Computed values

When tantalum niobium lead carbide (Ta2Nb2Pb2C3) (P-3m1) is calculated with r²SCAN, the V/N is 16.4 A^3/atom.
When strontium lanthanum indium arsenide (Sr2LaIn5As6) (P3m1) is calculated with r2SCAN+rVV10, the V/N is 28.4 A^3/atom.
We ran r²SCAN on Hf7LiSi7Te7 (P2/c) and found that its V/N is 23.4 A^3/atom.
We ran r²SCAN on intermetallic CsMo14Bi4 (P4/mmm) and found that its V/N is 21.3 A^3/atom.
When ordered Mg0.75Zn0.25O (Cm) is calculated with r²SCAN, the V/N is 9.4 A^3/atom.
When lithium uranium oxide (Li4UO5) (I4/m) is calculated with r2SCAN+rVV10, the V/N is 9.8 A^3/atom.
We ran r²SCAN on Cu2Si2O5 (Cmcm) and found that its V/N is 15.7 A^3/atom.
We ran r²SCAN on intermetallic LaPd6Sn (Fm-3m) and found that its V/N is 17.2 A^3/atom.
When orthorhombic ferric molybdate is calculated with r2SCAN+U, the V/N is 16.6 A^3/atom.
When intermetallic Y5Ru3 (P63/mcm) is calculated with PBEsol, the V/N is 22.3 A^3/atom.
When copper rhenium chloride (Cu2ReCl6) (P21/c) is calculated with r2SCAN+rVV10, the V/N is 21.3 A^3/atom.
When GdFe15InSi15O48 (P1) is calculated with r2SCAN+U, the V/N is 11.2 A^3/atom.
When intermetallic CsSrPt4Sn4 (P4/mmm) is calculated with r2SCAN+rVV10, the V/N is 26.1 A^3/atom.
When Cl2O3Si2 (R-3) is calculated with r2SCAN+rVV10, the V/N is 19.2 A^3/atom. As measured, it has a volume of 20.34 Å³/atom (291 K, diffraction).
When neodymium iron silicide (NdFe2Si2) (I4/mmm) is calculated with r²SCAN, the V/N is 16.5 A^3/atom.
We ran r²SCAN on titanium hydride (Ti3H) (R3m) and found that its V/N is 13.6 A^3/atom.
When tantalum nitride (Ta8N9) (P63/mcm) is calculated with r²SCAN, the V/N is 10.9 A^3/atom.
We ran r2SCAN+rVV10 on thorium mercury telluride (Th2HgTe) (Fm-3m) and found that its V/N is 28.0 A^3/atom.
We ran r²SCAN on lead metavanadate (C2/m) and found that its V/N is 14.4 A^3/atom.
We ran r²SCAN on potassium nickel gallium germanide (KNiGa4Ge2) (P4/mmm) and found that its V/N is 18.7 A^3/atom.
We ran r²SCAN on intermetallic Mn2Cu2In3 (Pnma) and found that its V/N is 18.3 A^3/atom.
We ran rev-vdW-DF2 on potassium zinc arsenide (K3Zn2As2) (R-3m) and found that its V/N is 31.8 A^3/atom.
We ran r2SCAN+U on GeLiMg7O32V15 (P1) and found that its V/N is 10.6 A^3/atom.
We ran r²SCAN on Pt4Ge (Cmmm) and found that its V/N is 16.1 A^3/atom.
When intermetallic ScNbFe3Ni (R3m) is calculated with r²SCAN, the V/N is 13.8 A^3/atom.
When intermetallic RhZnAl2 (P63mc) is calculated with r²SCAN, the V/N is 15.0 A^3/atom.
When M'-yttrium tantalate is calculated with HSE06, the V/N is 12.3 A^3/atom. In the lab, it shows a volume of 12.21 Å³/atom (diffraction).
When As4Hg3In2Se12 (P-42c) is calculated with r2SCAN+rVV10, the V/N is 30.9 A^3/atom.
When Y3BiO6 (R-3) is calculated with r²SCAN, the V/N is 15.6 A^3/atom.
When GeNaS2 (P2/m) is calculated with HSE06, the V/N is 24.5 A^3/atom.
When millerite (NiS) (R3m) is calculated with r²SCAN, the V/N is 14.0 A^3/atom. Experiment gives it a volume of 13.96 Å³/atom (diffraction).
We ran r²SCAN on CuInPt2Sn2Zr3 (Imm2) and found that its V/N is 21.1 A^3/atom.